Simulation summary

| Formula | Symmetry | System | Functional | Remark | Result | measured |
|---|---|---|---|---|---|---|
| CePdGa6 | P4/mmm | - | PBE | - | ΔHf -0.48 eV per atom | - |
| Ga2AlN3 | #8 | -1.5% uniaxial strain along [100] | PBE | - | calculated energy gap 2.35 eV | Ga2AlN3 (alloy, P63mc): band gap 4.09 eV (film, photoluminescence peak) |
| ScYN2 | P4/mmm | - | PET-MAD-S 1.6 (machine-learned potential) | - | K0 162 GPa | - |
| CdZnTe2 | #115 | -1.5% uniaxial strain along [100], other dimensions held | PBEsol | - | min. optical phonon freq. at Γ (imag. as negative) 39.81 cm^-1 | - |
| IrWO5 | #38 | - | CHGNet 0.3.0 (machine-learned potential) | - | volume 13.7 Å³/atom | - |
| Hf3Ni3Sb4 | #220 | - | PBE | - | largest atomic spin magnetic moment 0.000 Bohr magnetons | - |
| MoSe2 | - | sheet, +2% biaxial strain in its plane | LDA | without LO-TO splitting | top zone-centre optical mode 355 cm^-1 | - |
| L10 NiFe | P4/mmm | -1% biaxial strain in the (001) plane | PBE | - | lattice constant a 2.492 Å; lattice parameter c 3.620 Å; crystallographic density Dx 8.458 g/cm^3; avg. NN distance rNN 2.492 Å; shortest bond length from Ni to its first coordination sphere 2.492 Å; longest Ni–neighbour distance in the first coordination sphere 2.526 Å | unstrained NiFe (tetrataenite, P4/mmm): a = 2.533, c = 3.582 Å (X-ray diffraction), density 8.28 g/cm³ |
| HfWGeSiO8 | #2 | - | TPSS | doubtful: it includes the strain energy of another functional's geometry | ΔHf -2.35 eV per atom | - |
| KBaFe4As4 | #65 | - | PBE | - | largest atomic spin magnetic moment 1.750 Bohr magnetons | - |
| Sr2HfZrO6 | #38 | - | PBE | doubtful | CBM effective mass 0.59 m₀ | - |
| SmZnSi | #129 | -3% uniaxial strain along [100] | PBE | - | calculated energy gap 0.00 eV | - |
| W2GeSi3 | Amm2 | -0.8% biaxial strain in the (001) plane | PBEsol | - | volume 13.6 Å³/atom | - |
| BaAg2Se2 | #164 | on the lattice of BaAg2S2 | HSEsol | - | calculated energy gap 1.65 eV | - |
| In3GaSe2S2 | #156 | +3% biaxial strain in the (0001) plane, other dimensions held | PBE0@PBE | - | calculated direct band gap 1.048 eV | - |
| gold (Au) | #225 | - | PBE+D3 | - | transverse wave speed cT in a polycrystalline solid 1.007 km s⁻¹; θD from elastic constants 132.3 K | transverse speed of sound 1200 m/s (293 K, hard drawn), Debye temperature 175 K (resistivity, electrical conductivity) |
| Mn2FeCo | #25 | - | PET-OMat-S (machine-learned potential) | - | ΔHf 0.01 eV per atom | - |
| CdMgO2 | #166 | - | PBE+D3(BJ) | - | CBM effective mass 0.21 m₀ | - |
| LaBiAl2O6 | P42/mcm | - | r2SCAN | - | CBM effective mass 0.48 m₀ | - |
| Mo2Se3Te | #156 | -0.75% biaxial strain in the (0001) plane | LDA | - | CBM effective mass 0.48 m₀ | - |
| WSiAs | P4/nmm | on the lattice of NbSiAs | PBE | - | N(E) within ~0.2 eV of EF 0.530 states/eV per atom | - |
| Ba2SrTi3O9 | Amm2 | -2.25% uniaxial strain along [100], other dimensions held | r2SCAN | - | avg. NN distance rNN 2.066 Å; shortest bond length from Sr to its first coordination sphere 2.693 Å; longest Sr–neighbour distance in the first coordination sphere 2.970 Å | - |
| CuCr2O4 | Imma | - | revPBE | - | net spin moment 0.00 μB per atom | CuCr2O4 (tetragonally distorted normal spinel, I41/amd): saturation moment per atom 0.071 μB (approximate value) |
| Nb4AsP3 | #5 | +1.5% shear strain between [001] and [010] | PBEsol | - | calculated energy gap 0.00 eV | - |
| Tl2TeCl6 | #225 | -0.75% biaxial strain in the (001) plane | LDA | - | CBM effective mass 0.42 m₀ | - |
| Ti4CN3 | #123 | - | PET-OMAD-S (machine-learned potential) | without LO-TO splitting | top zone-centre optical mode 655 cm^-1 | - |
| tungsten(IV) sulfide (WS2) | #194 | +1% biaxial strain in the (0001) plane | PBE+D3(BJ) | - | volume 17.7 Å³/atom | unstrained WS2 (P63/mmc): volume 17.68 Å³/atom (diffraction) |
| MnSn | #198 | on the lattice of MnGe | rev-vdW-DF2 | - | net spin moment 0.84 μB per atom | - |
| layered lithium nickel dioxide | - | - | PBEsol | - | polycrystalline longitudinal sound velocity 6.163 km s⁻¹; transverse wave speed cT in a polycrystalline solid 2.740 km s⁻¹; θD from elastic constants 455.5 K | - |
| Mg3N2O8 | #14 | -2% uniaxial strain along [001] | PBE | - | volume 10.8 Å³/atom | - |
| Fe2Co3Pt7Ni2 | #99 | - | SevenNet-0 (machine-learned potential) | - | K0 208 GPa | - |
| Cs3NbO8 | #121 | - | WC | - | CBM effective mass 1.89 m₀ | - |